formula  symmetry  experiment  theory  result
ordered Mg₀.₄Zn₀.₆TiO₃  R3̄, #148  -  r2SCAN+U, at 0 K, by one route  spontaneous polarisation 0 μC/cm²
ZnGaGeN₃  C222₁, #20  ZnGaGeN3 (alloy, P63mc): band gap = 3.03 eV (diffuse reflectance)  DFT-HSE06  calculated smallest direct gap 2.95 eV; calculated SOC-corrected band gap 2.95 eV; mass density 6.10 g/cm^3; energy relative to competing phases 16 meV per atom
Y₂B₅  P2₁/c, #14  -  DFT-r2SCAN  r2SCAN full-QHA average linear CTE at 300 K 5.9 10⁻⁶/K; r²SCAN fraction of the positive part of CTE(300 K) compensated by modes with γ_i < 0 0.00 %; thermal pressure slope ΔP_th/ΔT from 300 to 1000 K (r2SCAN) 2.85 MPa/K
Tm₃S₄  Cmmm, #65  -  DFT-r2SCAN  E_form -2.37 eV atom⁻¹